DFT results

[r2SCAN meta-GGA] MnFe2Sn (R-3m), neutral tin on the iron site, 32-atom supercell, elemental reference states (remark: doubtful: it includes the strain energy of another functional's geometry): E_form = 3.04 eV
[r²SCAN+D3(BJ)] RhF3 (Fd-3m), neutral rhodium vacancy defect, 32 atoms per supercell: theoretical largest gap near EF = 0.750 eV, theoretical HOMO-LUMO energy gap ΔEHL = 0.000 eV
[GGA-PBEsol] MgZn5Se4Te2(10-10) surface (P31m), film thickness 18.5 Å: γ_surf = 0.31 J m-2
[r2SCAN meta-GGA] Ga4AsBi3 (P-43m), neutral bismuth on the arsenic site, 32 atoms per supercell: average outward displacement of the defect's nearest neighbors = 0.216 Å, largest displacement magnitude among host-lattice atoms = 0.216 Å
[PET-OMAD-S (machine-learned potential)] BaCaCdAsBi (Cmc21): volume = 30.6 Å^3/atom
[B3PW91] Cd3Hg3S2Se4 (P1) (remark: doubtful: it includes the strain energy of another functional's geometry): ΔH_mix relative to Cd3SSe2 (Cc) and Hg3SSe2 (Cc) = 0.130 meV atom⁻¹
[optB88-vdW] As4Se3 (R-3m), tellurium atom occupying an arsenic lattice site (3-fold site), on 1 of 16 sublattice sites: theoretical HOMO-LUMO energy gap ΔEHL = 0.000 eV
[PBEsol+DMFT] Ba2MnWO6 (I4/mmm), F substituting for O, 1 in 18 (remark: not the ground state): max. long-lived d moment (PM state) = 4.778 Bohr magnetons, largest instantaneous d-shell moment m_inst = 4.801 Bohr magnetons
[HSE06 hybrid DFT] wurtzite-stannite MgCu2SiS4, chlorine atom occupying a sulfur lattice site (site 2 of 3), on 1 of 16 sublattice sites: theoretical largest gap near EF = 1.563 eV, theoretical HOMO-LUMO energy gap ΔEHL = 1.563 eV, net spin magnetic moment per cell = 1 Bohr magnetons, maximum atom-resolved spin moment = 0.280 Bohr magnetons [observed: undoped MgCu2SiS4 (Pmn21): band gap = 3.2 eV (powder, UV/Vis/NIR diffuse reflectance)]
[r2SCAN meta-GGA] MgRu2Al3 (P4/mmm): a-axis length = 3.074 Å, length of lattice vector c = 9.343 Å, crystal density = 5.780 g/cm³, mean nearest-neighbour distance = 2.594 Å, minimum atomic pair distance r_min = 2.504 Å
[PET-OMat-S (machine-learned potential)] In2GaAl3P6 (C2), neutral phosphorus vacancy defect (next to 2 Al and 2 In), 36-atom supercell, elemental reference states: E_form = 2.62 eV
[r²SCAN+SOC] Ir5AuZn6 (Immm), neutral gold on the iridium site (site 1 of 3), 24 atoms per supercell: density of electronic states g(E) within roughly 0.4 eV on either side of the Fermi level = 0.385 states/eV per atom
[PBEsol+D3] B7N4P3 (Cm), ultrathin sheet, layer count 2 (remark: doubtful): ionization energy = 4.30 eV
[GGA-PBEsol] IrAl3 (P63/mmc), tantalum atom occupying an iridium lattice site, x_Ta = 12.5%: density of electronic states g(E) within roughly 0.4 eV on either side of the Fermi level = 0.218 states/eV per atom
[MS-B86bl] BaMnWO6 (P312), neutral O vacancy, 27-atom cell: theoretical largest gap near EF = 1.523 eV, theoretical HOMO-LUMO energy gap ΔEHL = 1.523 eV
[r2SCAN meta-GGA] Ag3Al5(110) surface (P4/mmm), film thickness 4.0 Å (remark: doubtful): density of electronic states g(E) within roughly 0.2 eV on either side of the Fermi level = 0.463 states/eV per atom
[optB88-vdW] SrAg2Te2 (I4/mmm), neutral silver vacancy defect, 25-atom supercell, elemental reference states (remark: doubtful: it includes the strain energy of another functional's geometry): E_form = 0.41 eV
[PET-MAD-S 1.6 (machine-learned potential)] IrSn4(010) surface (Ccce), film thickness 17.2 Å: γ_surf = 0.65 J m-2
[r²SCAN50] Ba2ZrTiO6 (Fm-3m), neutral zirconium on the barium site, 30 atoms per supercell: net spin magnetic moment per cell = 2 Bohr magnetons, maximum atom-resolved spin moment = 0.779 Bohr magnetons
[PET-OMat-S (machine-learned potential)] YRhCd4 (F-43m): modulus of rigidity (Hill average) = 37.54 GPa, VRH-averaged elastic modulus E = 97.77 GPa, elastic constant C11 = 126.9 GPa, elastic constant C12 = 60.19 GPa, elastic constant C44 = 40.61 GPa, maximum zone-centre vibrational frequency of the computational cell = 250.8 1/cm
[HISS+SOC] BaSn3O4 (P-62c), strontium atom occupying a barium lattice site, x_Sr = 25%: theoretical largest gap near EF = 2.892 eV, theoretical HOMO-LUMO energy gap ΔEHL = 2.892 eV
[GGA-PBEsol] BaAu3Si (R3): density of electronic states g(E) within roughly 0.4 eV on either side of the Fermi level = 0.343 states/eV per atom
[SCAN+rVV10] C40 MoSi2, cadmium atom occupying a molybdenum lattice site, on 1 of 9 sublattice sites: theoretical HOMO-LUMO energy gap ΔEHL = 0.000 eV
[PET-OMat-S (machine-learned potential)] Pu2Rh2In(100) surface (P4/mbm), film thickness 7.4 Å: γ_surf = 1.18 J m-2
[GGA-PBEsol] ZrNb2N (P4/nmm): formation energy from the elements = -0.92 eV per atom
[optPBE-vdW] Ni3AgCu4 (Pmm2): density of electronic states g(E) within roughly 0.4 eV on either side of the Fermi level = 1.033 states/eV per atom, electron spin polarization in an energy window around EF = -11.75 %, maximum atom-resolved spin moment = 0.168 Bohr magnetons
[GGA-PBEsol] TaNb2CN2 (P-6m2), zirconium atom occupying a niobium lattice site (next to 3 C and 3 N), on 1 of 16 sublattice sites: density of electronic states g(E) within roughly 0.4 eV on either side of the Fermi level = 0.344 states/eV per atom
[r2SCAN meta-GGA] SrWO4 (C2/c), Ti substituting for Sr, 1 in 4: net spin magnetic moment per cell = 2 Bohr magnetons, maximum atom-resolved spin moment = 0.960 Bohr magnetons
[DFT-LDA] AgBS2, film with its surfaces parallel to the (100) planes, thickness ≈ 13 Å, indices referred to the ordered cell: theoretical E_gap = 1.43 eV
[optB88-vdW] CsAuF6(11-20) surface (R-3), film thickness 8.0 Å (remark: doubtful: it includes the strain energy of another functional's geometry): γ_surf = 0.23 J m-2
[r2SCAN meta-GGA] pyrochlore-type In2Si2O7: a-axis length = 9.432 Å [observed: a = 9.413 Å (powder, X-ray diffraction)]
[DFT-LDA] Se2S (P21), Cl substituting for Se (site 2 of 2), 1 in 24 (remark: doubtful: it includes the strain energy of another functional's geometry): substitutional energy = 0.77 eV